r2SCAN run on rhombohedral Bi finished: mean atomic volume = 36.8 A^3/atom [experiment: volume = 35.39 Å³/atom (diffraction)]
QSGW run on rock-salt PbTe (Fm-3m), on the r2SCAN+rVV10 structure finished: calculated band gap = 1.31 eV [experiment: band gap = 0.31 eV (cubic, 298 K)]
PBE run on trigonal Cs3Sb2Cl9 (P321) finished: formation energy from the elements = -1.48 eV atom⁻¹
vdW-DF2 run on BiTeI (P3m1) finished: formation energy from the elements = -0.37 eV atom⁻¹ [experiment: formation enthalpy = -82.58 kJ/mol (298 K, EMF data of Aliev and Babanly 2008)]
r2SCANh, Reuss's bound, as under hydrostatic pressure run on rhombohedral Sb2Te3 (R-3m) finished: incompressibility = 17 GPa [experiment: bulk modulus = 44.8 GPa (single crystal)]
r2SCAN+rVV10 run on L12 TaRh3 (Pm-3m) finished: unit-cell edge length a = 3.852 Å [experiment: a = 3.86 Å (L1_2)]
vdW-DF3-opt2, under hydrostatic pressure run on berndtite (SnS2) (P-3m1) finished: incompressibility = 27 GPa [experiment: bulk modulus = 27.9 GPa]
AM05 run on PbCl2-type BaBr2 finished: formation energy from the elements = -2.21 eV atom⁻¹ [experiment: formation enthalpy = -755 kJ/mol (298 K)]
optB86b-vdW run on CoPt3 (Pm-3m) finished: incompressibility = 227 GPa
B3LYP run on cubic Rb2TeI6, structure relaxed with r2SCAN+rVV10 finished: calculated smallest direct band-gap energy E_g,dir = 2.50 eV
BLYP run on TaPt3 (P21/m) finished: mean atomic volume = 16.7 A^3/atom [experiment: volume = 15.35 Å³/atom (diffraction)]
B3LYP run on filled skutterudite EuRu4Sb12 finished: unit-cell edge length a = 9.458 Å [experiment: a = 9.282 Å (X-ray diffraction)]
revTPSS run on Bi2MnTe4 (R-3m) finished: unit-cell edge length a = 4.290 Å, c = 41.748 Å [experiment: a = 4.334, c = 40.91 Å (diffraction)]
LDA run on C15 TaV2 (Fd-3m) finished: formation energy from the elements = -0.10 eV atom⁻¹
HSE06 run on Ba6Al4(B6O13)(B6O14)(BO3)2 (P-1) finished: formation energy from the elements = -2.87 eV atom⁻¹
r2SCAN0 run on Hg3Se2Br2 (C2/m) finished: calculated smallest direct band-gap energy E_g,dir = 3.51 eV [experiment: band gap = 2.22 eV (direct)]